Calculated properties

In experiments on Fe (Im-3m), the bulk modulus is 168.3 GPa (300 K). GGA-PBEsol gives bcc Fe in Im-3m a K0 of 226 GPa.
PBE+D3(BJ) gives WReS4 in Pm an enthalpy of formation of -0.69 eV per atom.
r²SCAN predicts that K₅NaSe₃ in P6̄2m has an enthalpy of formation of -1.12 eV per atom.
GGA-PBEsol predicts that Li₂NbAsO₆ in R3 (+1.5% uniaxial strain along [0001]) has an electron effective mass m* of 1.09 m0.
GGA-PBE gives Nb₄ZrN₅ in Immm (on the lattice of Hf4ZrN5) an average DOS within approximately ±0.2 eV of the Fermi level of 0.419 states/eV per atom.
GGA-PBEsol predicts that Hf₂SnO₆ in P3̄m1 has an enthalpy of formation of -2.92 eV per atom.
HSE06 predicts that MgCd₂NiO₄ in P3m1 has a maximum site-projected spin moment of 1.604 μ_B.
GGA-PBEsol predicts that CoPd₂NiGe₄ in Pm (+2% biaxial strain in the (001) plane) has an atomic volume of 14.7 Å³ per atom.
In experiments on unstrained SiO2 (P42/mnm), the optical gap is 8.75 eV (single crystal, 290 K, optical absorption threshold). HSE06@PBE predicts that β-quartz SiO₂ (+1.6% biaxial strain in the (0001) plane, other dimensions held) has a calculated direct gap Eg,dir of 7.543 eV.
GGA-PBE predicts that Ta₂Nb₅C₇ in C2/m (on the lattice of Ta2Nb5N7) has a calculated band-gap energy of 0.00 eV.
SCAN gives Mg₂SiO₄ in C2/m (at 7.5 GPa) (remark: doubtful: it includes the strain energy of another functional's geometry) an enthalpy difference with respect to the Pnma structure of 248.5 meV/atom.
GGA-PBE gives ordered Sc₀.₅In₀.₅N in C2/m (-0.8% uniaxial strain along [001]) a maximum first-shell Sc–neighbour separation r_max of 2.312 Å and a mean transverse normal strain of 0.198 %.
PET-OMAD-S (machine-learned potential) gives TaZrN in P4/nmm an enthalpy of formation of -0.93 eV per atom.
PBEsol0 predicts that ordered WS₁.₅Se₀.₅ in P3m1 (at 3 GPa) has a calculated direct gap Eg,dir of 2.634 eV.
PET-MAD-S 1.6 (machine-learned potential) gives Y₆AlGaC₂ in Fm3̄m a polycrystalline longitudinal elastic wave velocity vl of 6.078 km/s, a vt (polycrystal) of 3.722 km/s and a Debye temperature from elastic wave velocities of 430.0 K.
As measured, HfOs2 (P63/mmc) has a band gap of 0 eV (a metal, no gap). GGA-PBEsol gives HfOs₂ Laves phase a calculated band-gap energy of 0.00 eV.